Simulation summary

According to PET-MAD-S 1.6 (machine-learned potential), Y$_{6}$Te$_{2}$S (space group C2/m) (remark: without LO-TO splitting) has a highest zone-center phonon of 259 cm⁻¹. According to SevenNet-l3i5 (machine-learned potential), Zr$_{3}$TiIn$_{2}$C$_{2}$ (space group P3m1) (remark: without LO-TO splitting) has a highest zone-center phonon of 495 cm⁻¹. At the DFT-PBEsol level, Sr$_{2}$AsF (space group R$\bar{3}$m) (remark: without LO-TO splitting) shows a highest zone-center phonon of 188 cm⁻¹. According to PET-OMAD-S (machine-learned potential), SnGeC$_{4}$ (space group Cm) (remark: without LO-TO splitting) has a highest zone-center phonon of 1310 cm⁻¹. According to MACE-MPA-0 (machine-learned potential), LaFeSn$_{2}$ (space group Cmcm) (remark: without LO-TO splitting) has a highest zone-center phonon of 214 cm⁻¹. According to DFT-HSE06, BaCa$_{2}$Cd (space group Cmcm) (remark: without LO-TO splitting) has a highest zone-center phonon of 155 cm⁻¹. At the PET-OMat-S (machine-learned potential) level, Ag2CuAu9 (space group C2/m) (remark: without LO-TO splitting) shows a highest zone-center phonon of 147 cm⁻¹. At the MACE-MPA-0 (machine-learned potential) level, RuCo$_{2}$Ir$_{2}$ZnGa$_{2}$ (space group P4mm) (remark: without LO-TO splitting) shows a highest zone-center phonon of 228 cm⁻¹. At the rVV10 level, NbZr$_{2}$Te$_{3}$SSe$_{2}$ (space group Cm) (remark: without LO-TO splitting) shows a highest zone-center phonon of 297 cm⁻¹. At the DFT-HSE06 level, Al$_{5}$PtCo$_{2}$ (space group I4/mmm) (remark: without LO-TO splitting) shows a highest zone-center phonon of 390 cm⁻¹. According to MACE-MPA-0 (machine-learned potential), TiW$_{6}$Al (space group P4/mmm) (remark: without LO-TO splitting) has a highest zone-center phonon of 307 cm⁻¹. At the DFT-PBEsol level, Na₂ScRuO₆ (space group Fm3̄m) (remark: without LO-TO splitting) shows a highest zone-center phonon of 851 cm⁻¹. At the PET-OMAD-S (machine-learned potential) level, Cu$_{6}$Sn$_{2}$BiSb (space group P$\bar{6}$m2) (remark: without LO-TO splitting) shows a highest zone-center phonon of 197 cm⁻¹. At the MACE-MPA-0 (machine-learned potential) level, IrAuS$_{4}$ (space group P2/m) (remark: without LO-TO splitting) shows a highest zone-center phonon of 348 cm⁻¹. According to PET-OMat-S (machine-learned potential), Ni$_{2}$AgSn (space group F$\bar{4}$3m) (remark: without LO-TO splitting) has a highest zone-center phonon of 188 cm⁻¹. According to PET-OMAD-S (machine-learned potential), Cu2GeS2Te (space group Imm2) (remark: without LO-TO splitting) has a highest zone-center phonon of 355 cm⁻¹. At the HSE06+D3(BJ) level, C$_{4}$H$_{3}$Cl$_{2}$NS (space group P2$_{1}$/c) (under an applied pressure of 6 GPa) (remark: without LO-TO splitting) shows a highest zone-center phonon of 3321 cm⁻¹. At the DFT-r2SCAN level, MgBeCd2Te4 (space group P3m1) (remark: without LO-TO splitting) shows a highest zone-center phonon of 454 cm⁻¹. According to PET-OMat-S (machine-learned potential), CsAg$_{2}$TlSe$_{2}$ (space group P$\bar{3}$m1) (remark: without LO-TO splitting) has a highest zone-center phonon of 137 cm⁻¹. At the DFT-PBEsol level, ZnAlSbSe (space group R3m) (remark: without LO-TO splitting) shows a highest zone-center phonon of 345 cm⁻¹. According to DFT-PBEsol, HfSiO$_{4}$ (space group Cmmm) (remark: without LO-TO splitting) has a highest zone-center phonon of 853 cm⁻¹. In experiments on HfSiO4 (I41/amd), the highest zone-centre phonon is 1022 cm⁻¹ (powder, Raman spectroscopy). At the PET-OMat-S (machine-learned potential) level, In$_{2}$BN$_{3}$ (space group P3m1) (remark: without LO-TO splitting) shows a highest zone-center phonon of 1201 cm⁻¹. At the MACE-MPA-0+D3(BJ) (machine-learned potential) level, CuAgIn2S3Te (space group Cm) (remark: without LO-TO splitting) shows a highest zone-center phonon of 301 cm⁻¹. According to PET-OMat-S (machine-learned potential), La2Co17 (space group R-3m) (remark: without LO-TO splitting) has a highest zone-center phonon of 298 cm⁻¹. According to PET-OMat-S (machine-learned potential), Co$_{2}$Ti$_{3}$Ge$_{4}$ (space group C2/m) (remark: without LO-TO splitting) has a highest zone-center phonon of 319 cm⁻¹. According to DFT-PBEsol, ScNbMnFe (space group F$\bar{4}$3m) (remark: without LO-TO splitting) has a highest zone-center phonon of 295 cm⁻¹. At the PET-OMat-S (machine-learned potential) level, LuCu$_{3}$P$_{2}$ (space group P$\bar{3}$m1) (remark: without LO-TO splitting) shows a highest zone-center phonon of 293 cm⁻¹. At the DFT-PBEsol level, Zr$_{2}$CoNiSi$_{2}$ (space group R$\bar{3}$m) (remark: without LO-TO splitting) shows a highest zone-center phonon of 348 cm⁻¹. At the PET-MAD-S 1.6 (machine-learned potential) level, CsKIn$_{2}$Pb$_{2}$ (space group P4mm) (remark: without LO-TO splitting) shows a highest zone-center phonon of 134 cm⁻¹. According to DFT-HSE06, PuIn$_{2}$ (space group Fd$\bar{3}$m) (remark: doubtful; without LO-TO splitting) has a highest zone-center phonon of 234 cm⁻¹. According to MACE-MPA-0 (machine-learned potential), SnZnSSe (space group P6$_{3}$mc) (remark: without LO-TO splitting) has a highest zone-center phonon of 274 cm⁻¹. At the PET-OMat-S (machine-learned potential) level, Ba$_{2}$Pd$_{3}$O$_{5}$ (space group Cmmm) (remark: without LO-TO splitting) shows a highest zone-center phonon of 552 cm⁻¹.